Computed values

According to DFT-LDA, tetragonal SnHfPb₂O₆ [P4/mmm] has a volume per atom of 13.5 A^3/atom. At the GGA-PBE level, rhombohedral Ni₂CoRuSi₈ [R3̄m] (+2.4% (112̄0) biaxial strain) shows a lattice parameter c of 39.23 Å, a ρ_calc of 4.982 g/cm³, an average nearest-neighbour interatomic distance of 2.360 Å, a shortest Si–neighbor distance in the first coordination shell of 2.326 Å, a longest Si bond length in the first coordination shell of 3.110 Å and an ε_zz (z normal to the (112̄0) plane) of -2.530 %. According to SevenNet-0 (machine-learned potential), wurtzite InAs (+2% (0001) biaxial strain) has a softest optical mode frequency at q = 0 (negative if unstable) of 46.52 cm-1. According to GGA-PBEsol, trigonal MgPb₂S₂Se [P3̄m1] (+3% biaxial strain in (0001), no Poisson relaxation) (remark: without LO-TO splitting) has a highest Γ-point phonon frequency of 225 cm-1. According to GGA-PBE, hexagonal NiNdErP₂ [P6₃mc] has an a-axis length of 3.986 Å and a lattice parameter c of 14.39 Å. According to GGA-PBEsol, hexagonal WHfN₂ [P6̄m2] (under +6.75% shear between [0001] and [112̄0]) has a density of electronic states g(E) within roughly 0.2 eV on either side of the Fermi level of 0.173 states/eV per atom and a Fermi velocity averaged over the Fermi surface of 2.551 10⁵ m/s. At the GW (G0W0@PBE) level, monoclinic ordered Hf₀.₇₅Zr₀.₂₅O₂ [C2/m] shows a theoretical minimum vertical band gap of 5.524 eV. At the r²SCAN level, monoclinic Mo₂NbEr [P2/m] shows a total magnetic moment per atom of 0.77 Bohr magnetons per atom. At the PBE0 level, Li2MnSiO4 [Fmm2] shows a total magnetic moment per atom of 0.00 Bohr magnetons per atom. According to GGA-PBE, CuScO2 [P-6m2] has a volume per atom of 12.5 A^3/atom. Measurements on CuScO2 (P63/mmc) find a volume of 12.77 Å³/atom (50 K, diffraction). According to MACE-MPA-0+D3(BJ) (machine-learned potential), monoclinic InSc₅N₆ [C2/m] (remark: without LO-TO splitting) has a highest Γ-point phonon frequency of 648 cm-1. At the MACE-MPA-0 (machine-learned potential) level, cubic NbSrKPO₆ [F4̄3m] shows a bulk modulus K of 171 GPa. At the DFT-LDA level, monoclinic ordered GeS₀.₂₅Se₀.₅Te₀.₂₅ [Pm] shows an average electron effective mass of 0.19 m_0. At the GGA-PBE level, fcc Ru shows a bulk modulus K of 309 GPa. Experiment gives Ru (hexagonal, P63/mmc) a bulk modulus of 321 GPa. According to revPBE, monoclinic Ti₃NbO₈ [C2/m] (uniaxial strain ε = +2.4% along [100]) (remark: doubtful: the run may have ended in a false, metastable or unconverged electronic or spin state) has a max. atomic spin moment m_s of 0.001 Bohr magnetons. According to GGA-PBE, orthorhombic HfSi₂O₆ [C222] has a softest optical mode frequency at q = 0 (negative if unstable) of -59.02 cm-1. At the GGA-PBEsol level, β-PbLi [Pm3̄m] (uniaxial strain ε = -2.4% along [110]) shows a ρ_calc of 8.344 g/cm³, an average nearest-neighbour interatomic distance of 2.993 Å, a shortest Li–neighbor distance in the first coordination shell of 2.993 Å, a longest Li bond length in the first coordination shell of 3.058 Å and an average lateral strain of 0.723 %. According to GGA-PBEsol, trigonal HgMn₂SeTe₂ [P3m1] (in the Zn₂HgSeTe₂ lattice) has a density of electronic states g(E) within roughly 0.2 eV on either side of the Fermi level of 0.371 states/eV per atom, a spin polarization near E_F of -44.45 % and a max. atomic spin moment m_s of 4.272 Bohr magnetons. At the DFT-LDA level, tetragonal ordered Ba₀.₅Sr₀.₅TiO₃ [P4/mmm] (-0.75% (001) biaxial strain) shows a strain energy of 1.912 meV per atom and a mean in-plane normal stress in the tension-positive convention of -3.154 GPa. According to GGA-PBEsol, tetragonal WSnSe₅ [I4mm] has a density of electronic states g(E) within roughly 0.2 eV on either side of the Fermi level of 0.399 states/eV per atom. According to GGA-PBEsol, monoclinic AlGa₂YO₆ [Cm] (in the InGa₂AlO₆ lattice) has an average nearest-neighbour interatomic distance of 1.874 Å and an avg. NN distance at the Y site (6 neighbors) of 2.195 Å. According to PET-OMat-S (machine-learned potential), hexagonal AlLu₂As₃ [P6̄m2] has a softest optical mode frequency at q = 0 (negative if unstable) of 37.17 cm-1. At the r²SCAN level, a free-standing 2D crystal of Au₂HgSiS₄ shows an IP of 5.72 eV. At the r²SCAN+rVV10 level, a free-standing 2D crystal of Sc₂Ge₂Se₅ shows an IP of 5.78 eV. At the r²SCAN+rVV10 level, L12 Pd₃Y shows a volume per atom of 17.0 A^3/atom. When it is measured, the volume is 16.83 Å³/atom (diffraction). According to GGA-PBE, trigonal ordered Mg₀.₅Zn₀.₅Te [P3m1] (+0.8% (0001) biaxial strain) has a theoretical minimum vertical band gap of 1.306 eV. At the PET-OMat-S (machine-learned potential) level, Magnéli phase V₅O₉ (+2.4% biaxial strain in (001), no Poisson relaxation) shows a strain energy of 15.69 meV per atom and a mean in-plane normal stress in the tension-positive convention of 9.235 GPa. At the GGA-PBEsol level, tetragonal NaRbO [P4/nmm] (under an applied pressure of 3 GPa) shows a theoretical band gap E_g of 1.31 eV. At the PBE0@PBE level, tetragonal Na₂HI [P4/mmm] (under an applied pressure of 1 GPa) shows a theoretical band gap E_g of 2.57 eV. According to GGA-PBEsol, AlN (under an applied pressure of 10 GPa) has a volume per atom of 10.0 A^3/atom. Experiment gives AlN (P63mc) at ambient pressure a volume of 10.43 Å³/atom (diffraction). At the MACE-MPA-0 (machine-learned potential) level, rhombohedral HfCoO₃ [R3c] (remark: without LO-TO splitting) shows a highest Γ-point phonon frequency of 715 cm-1. At the GGA-PBEsol level, TiSnS4 [Imma] shows a volume per atom of 21.1 A^3/atom.